Calculated properties

crystal	symmetry	system	functional	remark	result	measured
Ruddlesden-Popper Sr2TiO4	I4/mmm	-	PBEsol	-	volume per atom 13.4 Å3/atom	volume = 13.58 Å³/atom (diffraction)
Al2NP	P3m1, no. 156	strained +6.75% in shear between [0001] and [1-100]	PBEsol	-	energy relative to the unstrained structure 9.624 meV atom⁻¹; shearing stress (τ) 2.958 GPa	-
WSSe	-	two-dimensional (2D) nanosheet	PBE	-	electron effective mass m* 0.34 m_e	-
In3Ga5N8	Pm	+1% biaxial strain in the (001) plane	PBEsol	-	energy relative to the unstrained structure 2.329 meV atom⁻¹; mean in-plane normal stress in the tension-positive convention 3.021 GPa	-
Ga2PBi	R3m, no. 160	-3% [0001] uniaxial strain	r²SCAN	-	D(E) averaged from about 0.2 eV below to about 0.2 eV above E_F 0.110 states/eV per atom	-
4H-SiC	P63mc, no. 186	+1.5% equibiaxial strain in (0001), other strain components zero	PBE	-	energy relative to the unstrained structure 8.310 meV atom⁻¹; mean in-plane normal stress in the tension-positive convention 8.270 GPa	-
Ge5Si7	P3m1	-1% biaxial strain in the (10-10) plane	PBE	-	volume per atom 21.4 Å3/atom	-
NbVSe4	P-6m2, no. 187	-	TPSS	-	D(E) averaged from about 0.2 eV below to about 0.2 eV above E_F 0.557 states/eV per atom; electron spin polarization in an energy window around E_F -14.18 %; largest on-site spin moment 0.950 μB	-
TiRuO3	R3c, no. 161	-1% [0001] uniaxial strain	r²SCAN	-	calculated E_g (direct) 0.715 eV	-
AuO2	R-3m, no. 166	-	rev-vdW-DF2	-	D(E) averaged from about 0.2 eV below to about 0.2 eV above E_F 0.808 states/eV per atom; average band velocity magnitude at E_F 2.236 10⁵ m/s; total energy per atom relative to the Fmmm (form 1) polymorph -87.92 meV atom⁻¹	-
CaMgGe2Si2	R3m, no. 160	-3% [1-100] uniaxial strain	r²SCAN	-	D(E) averaged from about 0.2 eV below to about 0.2 eV above E_F 0.160 states/eV per atom	-
V2AlO4	I41/amd, no. 141	-1.5% equibiaxial strain in (001)	PBE	-	a 5.760 Å; c lattice constant 8.434 Å; ρ 4.579 g/cm3; mean NN distance 1.856 Å; shortest O nearest-neighbour distance 1.779 Å; longest center-to-vertex distance in the O coordination polyhedron 1.779 Å	-
Fe3Co5	Pmm2	+1.5% uniaxial strain along [001]	LDA	-	calculated E_gap 0.00 eV	-
TlGaTeSe	Amm2, no. 38	-	PBEsol	-	E_f -0.42 eV atom⁻¹	-
ilmenite-type SnMnO3	-	-	PBEsol	-	largest on-site spin moment 4.398 μB	-
MnP-type NiSi	Pnma	-	r²SCAN	-	D(E) averaged from about 0.2 eV below to about 0.2 eV above E_F 0.244 states/eV per atom	-
ordered Sc0.6In0.4N	R-3m, no. 166	+0.75% equibiaxial strain in (0001)	PBE	-	energy relative to the unstrained structure 1.800 meV atom⁻¹; mean in-plane normal stress in the tension-positive convention 3.107 GPa	-
β-GaSe	-	-	revPBE+D3(BJ)	-	calculated E_g (direct) 0.883 eV	smallest direct gap = 1.97 eV (powder, diffuse reflectance)
LuGa2AlO6	Cm	-	PBE	-	E_f -2.46 eV atom⁻¹	-
BaNbSb2	I4/mmm, no. 139	-	PBEsol	doubtful	D(E) averaged from about 0.2 eV below to about 0.2 eV above E_F 0.569 states/eV per atom	-
ordered Sn0.125Si0.875C	Pm, no. 6	-	LDA	-	calculated E_g (direct) 1.710 eV	-
ordered AlAs0.5Sb0.5	P-4m2, no. 115	-	GW (G0W0 from PBE)	-	calculated E_gap 1.39 eV	-
ZrV2N3	I4/mmm, no. 139	-	MACE-MPA-0 (machine-learned potential)	doubtful: the cell is unstable against strain in DFT	shear modulus (VRH average) 55.45 GPa; VRH-averaged elastic modulus E 153.0 GPa; elastic stiffness coefficient c11 389.5 GPa; elastic stiffness coefficient c12 203.6 GPa; elastic stiffness coefficient c13 117.3 GPa; elastic stiffness coefficient c33 298.9 GPa	-
AlOCl	Pmmn	-1% uniaxial strain along [100]	MACE-MPA-0+D3(BJ) (machine-learned potential)	-	frequency of the lowest Γ-point optical mode (negative values denote imaginary frequencies) 113.3 cm⁻¹	-
CuSe	P4/nmm, no. 129	-	PBE+D3(BJ)	-	E_f -0.03 eV atom⁻¹	CuSe (P63/mmc): formation enthalpy = -39.5 kJ/mol (298 K)
ilmenite-type CaSnO3	-	-0.5% [0001] uniaxial strain	LDA	-	calculated E_g (direct) 3.289 eV	-
Cs2PbSnI6	P4/mmm, no. 123	-	PBE	-	volume per atom 51.4 Å3/atom	-
RuCoNiSi6	Imm2, no. 44	-	PBE	-	calculated E_gap 0.00 eV	-
Ti2TaNbRu4	P4/mmm, no. 123	+2% equibiaxial strain in (001), other strain components zero	PET-OMat-S (machine-learned potential)	-	energy relative to the unstrained structure 17.40 meV atom⁻¹; mean in-plane normal stress in the tension-positive convention 8.709 GPa	-
Pb2MgSe3	P-3m1, no. 164	-	LDA	-	E_f -0.72 eV atom⁻¹	-
Si2CGe	P3m1, no. 156	+1.6% equibiaxial strain in (11-20)	r²SCAN	-	D(E) averaged from about 0.2 eV below to about 0.2 eV above E_F 0.158 states/eV per atom	-
WOTe	P-6m2, no. 187	-	rev-vdW-DF2	-	volume per atom 17.4 Å3/atom	-